Calculated properties

Cr3Si-type Nb3Pt, Lu-for-Pt substitution, site fraction 1/8 / HSE12s / density of states within about 0.4 eV of the Fermi level 0.781 states/eV per atom
rubidium potassium yttrium fluoride Rb2KYF6 in No. 14, neutral vacant Y site, 40-atom supercell / DFT-PBEsol / mean outward shift of the defect site's first shell of neighbours -0.051 Å / largest shift of a host atom 1.207 Å
AgIn4 intermetallic in No. 87 / DFT (LDA) (remark: doubtful: it includes the strain energy of another functional's geometry) / energy of formation 0.05 eV per atom
titanium gallium carbide Ti2GaC in No. 160, (11-20) face, film 4.6 angstroms in thickness / PET-OMAD-S (machine-learned potential) / surface energy 2.50 J/m²
Al7P4Sb3 in No. 146, S-for-Sb substitution, site fraction 1/12 / DFT-r2SCAN / lattice constant a 10.74 Å / lattice constant c 9.931 Å / mean distance from the doped site to its 4 nearest neighbours 2.493 Å / change in volume per atom -1.496 %
Co3Pd in I4/mmm, (100) surface, 5.4 Å film / HISS (remark: doubtful: the run may have ended in a false, metastable or unconverged electronic or spin state) / density of states within about 0.2 eV of the Fermi level 0.259 states/eV per atom / spin polarisation near the Fermi level -17.03 % / largest spin moment on one atom 2.538 μB
copper gallium germanide Cu3Ga8Ge4 in No. 5 / DFT-r2SCAN / density 6.793 g/cm³ / mean distance to the nearest neighbour 2.482 Å / lattice constant a 10.44 Å / lattice constant b 6.027 Å / lattice constant c 8.072 Å / β of the conventional cell 90.01 °
beryllium zinc selenide Be2Zn3Se5 in No. 160 / DFT-PBEsol / volume 20.2 Å³ per atom
barium chromium nitride Ba5CrN5 in No. 12, As-for-N substitution (site 1 of 3), site fraction 1/20 / WC (remark: doubtful: it includes the strain energy of another functional's geometry) / substitution energy 0.56 eV
In2Ga2N3As in P3m1, (11-20) surface, 3.5 Å film / DFT-HSE06 / ionization potential 5.98 eV
Sc3SiN, (100)-oriented slab, ca. 9 Å thick, in the ordered crystal's own setting / MS0 / work function 2.44 eV
Zr4Ag intermetallic in No. 139, neutral Zr self-interstitial, Zr-rich case, periodic cell with 25 atoms / DFT-r2SCAN / defect formation energy 3.92 eV
tantalum niobium vanadium carbide TaNb4VC3 in No. 156, neutral Ta-on-vanadium antisite, 36-atom supercell / DFT-HSE06 / density of states within about 0.4 eV of the Fermi level 0.272 states/eV per atom
scandium cobalt nickel carbide ScCo2NiC in No. 123, neutral Sc-on-Ni antisite, 30-atom supercell / SOGGA / density of states within about 0.4 eV of the Fermi level 0.579 states/eV per atom
tetragonal AgInSe2, Cr-for-In substitution, site fraction 1/8 / DFT-HSE06 / theoretical gap between filled and empty levels 0.000 eV / net spin moment of the cell 3 μB / largest spin moment on one atom 3.356 μB
YPd2ZnGa2 in P-3m1, (10-10) surface, 11.0 Å film / r2SCAN+SOC / work function 4.43 eV
Mg3Ag4Al intermetallic in No. 139, Cd-for-Mg substitution (14-fold site), site fraction 1/15 / HSE12s / density of states within about 0.4 eV of the Fermi level 0.213 states/eV per atom
β-TaNO, Te-for-Ta substitution, 6.25% Te substitution / DFT-HSE06 / theoretical widest gap near the Fermi level 1.811 eV / theoretical gap between filled and empty levels 0.000 eV [observed: undoped TaNO (P21/c): band gap = 2.4 eV (powder, diffuse reflectance)]
Ir2CoGa4 intermetallic in No. 166, neutral Ir-on-Ga antisite (11-fold site), 28-atom supercell / DFT-r2SCAN / density of states within about 0.4 eV of the Fermi level 0.531 states/eV per atom
MgPd2Ag in P4/mmm, neutral Ag-on-Mg antisite, 32-atom cell / DFT-r2SCAN / mean outward shift of the defect site's first shell of neighbours 0.016 Å / largest shift of a host atom 0.031 Å
zirconium titanium nitride Zr5TiN6 in No. 164, neutral interstitial O atom, 36-atom supercell / DFT-HSE06 / density of states within about 0.4 eV of the Fermi level 0.264 states/eV per atom
lanthanum rhodium palladium phosphide LaRhPdP2 in No. 129, (100) face, film 6.3 angstroms in thickness / rVV10 / density of states within about 0.2 eV of the Fermi level 0.642 states/eV per atom
Lu3NiGa2In2Ge in No. 38 / DFT-r2SCAN / theoretical band gap 0.00 eV
lanthanum copper fluoride LaCu2F8 in No. 97, neutral interstitial Xe atom, 33-atom supercell / DFT-PBEsol / density of states within about 0.4 eV of the Fermi level 0.295 states/eV per atom / spin polarisation near the Fermi level 2.02 % / net spin moment of the cell 2.672 μB / largest spin moment on one atom 0.912 μB
HfZr3C2 in P-3m1, N substituting for C (next to 6 Zr), 1 in 12 / SG4 (remark: doubtful: the average over energy may be far from the value at the Fermi level itself, and can even change the other way) / density of states within about 0.4 eV of the Fermi level 0.800 states/eV per atom
Ag4Sn2Se5 in R-3m, (10-11) surface, 3.6 Å film / SCAN+rVV10 (remark: doubtful: it includes the strain energy of another functional's geometry) / surface energy 0.37 J/m²
sulphotsumoite (Bi3Te2S), Ru-for-Bi substitution (next to 3 S), site fraction 1/18 / DFT (LDA) (remark: doubtful: it includes the strain energy of another functional's geometry) / substitution energy 0.71 eV
Li4BaAs2 in R-3m / mBEEF / mean electron mass 0.46 electron masses
bismuth selenide Bi4Se3 in No. 12 / rev-vdW-DF2 / lattice constant a 7.438 Å / lattice constant b 4.306 Å / lattice constant c 13.64 Å / density 8.297 g/cm³ / mean distance to the nearest neighbour 2.975 Å / mean distance from Se to its 3 nearest neighbours 2.976 Å
delafossite LaCuO2 in R-3m, W substituting for Cu, 1 in 8 / DFT-HSE06 (remark: doubtful: the run may have ended in a false, metastable or unconverged electronic or spin state) / theoretical widest gap near the Fermi level 0.948 eV / theoretical gap between filled and empty levels 0.000 eV
Au5Cu intermetallic in No. 123, (110) face, film 6.1 angstroms in thickness / DFT-HSE06 (remark: doubtful: it includes the strain energy of another functional's geometry) / surface energy 1.03 J/m²
BaSrHgSn intermetallic in No. 216, Si-for-Sn substitution, site fraction 1/8 / SCAN0 / theoretical widest gap near the Fermi level 1.097 eV / theoretical gap between filled and empty levels 1.097 eV